First-principles data

According to HSE06 with spin–orbit coupling, electrons in RbPO3 (P21/c) has a Seebeck coefficient α for a doping density of 1e+18/cm³ at 900 K of -542 uV/K, a Seebeck coefficient α for a doping density of 1e+19/cm³ at 900 K of -345 uV/K and a Seebeck coefficient α for a doping density of 1e+20/cm³ at 900 K of -162 uV/K. According to r2SCAN with spin–orbit coupling, electrons in the conduction band of CaPb₃ (Pm3̄m) (remark: The undoped crystal's own electrons and holes change the coefficient by 10 μV/K or more up to 10²⁰ per cm³ at 300 K, up to 10²¹ at 600 K and up to 10²¹ at 900 K, and the second set's often at heavier doping and lower temperature too. Those values hang on the overlap, and on giving electrons and holes the same relaxation time. r2SCAN can close a real gap. HSE06 gives these bands no gap) has a Seebeck coefficient α for a doping density of 1e+18/cm³ at 300 K of -16 uV/K, a Seebeck coefficient α for a doping density of 1e+19/cm³ at 300 K of -16 uV/K, a Seebeck coefficient α for a doping density of 1e+20/cm³ at 300 K of -18 uV/K and a Seebeck coefficient α for a doping density of 1e+21/cm³ at 300 K of -34 uV/K. According to HSE06 with spin–orbit coupling, electrons in the conduction band of Ca₆AlN₅ (P6₃/mcm) has a Seebeck coefficient α for a doping density of 1e+18/cm³ at 600 K of -462 uV/K, a Seebeck coefficient α for a doping density of 1e+19/cm³ at 600 K of -268 uV/K and a Seebeck coefficient α for a doping density of 1e+20/cm³ at 600 K of -107 uV/K. At the r2SCAN+rVV10 level, Cu₂CrS₄ (I4̄2m) (at 600 K) shows a κ_ph of 3.9 W/mK, a monoisotopic lattice thermal conductivity of 3.9 W/mK, a phonon thermal conductivity for a grain size of 100 nm of 2.9 W/mK, a phonon thermal diffusivity D_ph of 1.9 mm²/s, a volumetric heat capacity at constant volume of 2.06 MJ/(m³ K) and an anharmonic linewidth/frequency (heat-capacity-weighted, %) of 3.3. When GdVO4 (I41/amd) is measured, the thermal conductivity is 8.5 W/(m K) (in the basal plane, 295 K, quasi-one-dimensional flash method) and the thermal conductivity is 12.3 W/(m K) (zircon, single crystal, along c, 300 K, undoped). At the r2SCAN level, zircon GdVO₄ (at 300 K) shows a lattice contribution to the thermal conductivity parallel to a of 7.5 W/mK, a lattice thermal conductivity along the b axis of 7.5 W/mK and a lattice thermal conductivity κ_l in the c direction of 9.3 W/mK. According to r2SCAN, Ag₂CuAsS₄ (I4̄) has a F_vib(50 K) of 32 meV per atom, a F_vib(100 K) of 26 meV per atom, a F_vib(200 K) of 3 meV per atom, a F_vib(298 K) of -30 meV per atom, a F_vib(600 K) of -174 meV per atom and a F_vib(1000 K) of -423 meV per atom. According to HSE06 with spin–orbit coupling, hole carriers in Na₇Al₃O₈ (P1̄) (remark: The holes are so heavy that they may hop rather than move in bands, which the calculation assumes) has a peak thermoelectric power factor per relaxation time at 300 K of 2.8 ×10¹⁰ W/(m K² s), a peak thermoelectric power factor per relaxation time at 600 K of 2.4 ×10¹⁰ W/(m K² s) and a peak thermoelectric power factor per relaxation time at 900 K of 2.7 ×10¹⁰ W/(m K² s). According to r2SCAN+U, MnCrF₄ (P2₁/c) has a √⟨u²⟩ per Cartesian component for Mn at 0 K of 0.046 Å, a √⟨u²⟩ per Cartesian component for Cr at 0 K of 0.046 Å and a √⟨u²⟩ per Cartesian component for F at 0 K of 0.068 Å. According to r2SCAN, scheelite-type CaZnF₄ has a r.m.s. amplitude of thermal vibration of Ca along the c-axis at T = 298 K of 0.088 Å, a 298 K rms displacement ⟨u_⊥c²⟩^(1/2) of calcium atoms of 0.101 Å, a r.m.s. amplitude of thermal vibration of Zn along the c-axis at T = 298 K of 0.131 Å, a 298 K rms displacement ⟨u_⊥c²⟩^(1/2) of zinc atoms of 0.099 Å, a r.m.s. amplitude of thermal vibration of F along the c-axis at T = 298 K of 0.120 Å and a 298 K rms displacement ⟨u_⊥c²⟩^(1/2) of fluorine atoms of 0.136 Å. According to r2SCAN+rVV10, BiCrSe₃ (P2₁/m) has a bismuth phonon band centre of 84 cm^-1, a chromium phonon band centre of 205 cm^-1 and a selenium phonon band centre of 139 cm^-1. At the r2SCAN+U level, CeSiBO5 (P31) shows a cerium phonon band centre of 133 cm^-1, a silicon phonon band centre of 593 cm^-1, a boron phonon band centre of 840 cm^-1 and an oxygen phonon band centre of 520 cm^-1. According to r2SCAN and r2SCAN+rVV10, GaGeSe (R-3m) has a frequency of the highest polar LO mode of 286 cm^-1.